Cu2NiPd3 (#123)
functional: vdW-DF-cx
atomic volume: 13.0 Å³/atom

Bi2MgO6 (#162)
functional: MACE-MPA-0 (machine-learned potential)
Hill-averaged shear modulus G_H: 38.98 GPa
Young's modulus E in the Hill approximation: 103.5 GPa
elastic constant C11: 190.9 GPa
elastic constant C12: 105.9 GPa
elastic constant C13: 59.18 GPa
elastic constant C33: 116.4 GPa

In4AgCu3Hf4Mg4 (#215)
functional: r²SCAN
atomic volume: 19.0 Å³/atom

calcium dicarbide-III (#12)
functional: HSE06@PBE
calculated bandgap: 3.50 eV

Co3FeSi2 (#12)
functional: MACE-MPA-0 (machine-learned potential)
remark: doubtful
atomic volume: 10.9 Å³/atom

ZnPbSSe (#166)
functional: r²SCAN
formation energy from the elements: -0.57 eV/atom

C7H8N4Te (#4)
functional: r²SCAN+D3(BJ)
remark: doubtful: the cell isn't fully relaxed
atomic volume: 11.0 Å³/atom

ZnAg2SiSSe3 (#8), -2.4% (001) biaxial strain
functional: r²SCAN
energy relative to the unstrained structure: 2.967 meV per atom
average of the two in-plane principal stresses (tension taken as positive): -0.776 GPa

HgPb3Te4 (#2), atomic ordering with P-1 symmetry
functional: r²SCAN
atomic volume: 34.9 Å³/atom

Ti2Sb2TeSe (Imm2)
functional: PET-OMat-S (machine-learned potential)
Hill-averaged shear modulus G_H: 24.61 GPa
Young's modulus E in the Hill approximation: 66.01 GPa
VRH Poisson's ratio: 0.341
longitudinal wave velocity of the polycrystalline aggregate: 3.888 km s⁻¹
polycrystalline transverse sound velocity: 1.908 km s⁻¹
elastic Debye temperature θ_D: 226.5 K

TaWS3Se (P3m1)
functional: HSE06+D3(BJ)
atomic volume: 18.0 Å³/atom

HfPbS3 (#148), at the lattice parameters of BaHfS3
functional: HSE
threshold energy for strong absorption (10 per micrometer): 2.889 eV
optical reflectance for 589 nm light: 25.26 %
n(589 nm): 3.021
extinction coefficient at 589 nm: 0.000
n(193 nm): 1.734
extinction coefficient at 193 nm: 1.500

2H-carborundum, from an initial WZ structure
functional: WC
atomic volume: 10.5 Å³/atom
measured: volume = 10.34 Å³/atom (diffraction)

C12H16NiO2Se8 (#2), at the lattice parameters of C12H16NiO2S8
functional: r²SCAN+D3(BJ)
effective mass of electrons: 1.56 m₀

C12H12As2S2 (#2), at p = 3 GPa
functional: r²SCAN+D3(BJ)
hole effective mass (harmonic mean over directions): 0.962 m₀

Cu3AgRh2 (#123)
functional: r²SCAN
formation energy from the elements: 0.11 eV/atom

SnAg2CaS4 (#121)
functional: mBJ
calculated lowest direct band-gap energy E_dir: 2.018 eV

Ga3Ba4Ge (#25)
functional: WC
remark: doubtful: it includes the strain energy of another functional's geometry
formation energy from the elements: -0.53 eV/atom

HfRhCuZn (I-4m2)
functional: PET-OMat-S (machine-learned potential)
Hill-averaged shear modulus G_H: 27.57 GPa
Young's modulus E in the Hill approximation: 77.98 GPa
elastic constant C11: 155.5 GPa
elastic constant C12: 152.2 GPa
elastic constant C13: 136.5 GPa
elastic constant C33: 208.7 GPa

Pb2Rh3S2 (#166), -0.8% (0001) biaxial strain
functional: PET-OMAD-S (machine-learned potential)
energy relative to the unstrained structure: 1.498 meV per atom
average of the two in-plane principal stresses (tension taken as positive): -1.654 GPa

NiTi4InSe8 (#216)
functional: GGA-PBEsol
magnetization M: 0.13 Bohr magnetons per atom

MnCa2Cl6 (#148)
functional: rev-vdW-DF2
atomic volume: 25.6 Å³/atom

NiNbSi (#129)
functional: PBEsol+DMFT
largest screened d-shell local moment in the paramagnetic phase: 0.112 μB
largest unscreened (instantaneous) d-shell local moment: 1.721 μB
quasiparticle mass renormalization: 1.235

MoPd (Pmma), +4.5% biaxial strain in the (100) plane
functional: HSE
density of electronic states g(E) within roughly 0.2 eV on either side of the Fermi level: 0.538 states/eV per atom
mean carrier speed at the Fermi energy: 5.511 10⁵ m/s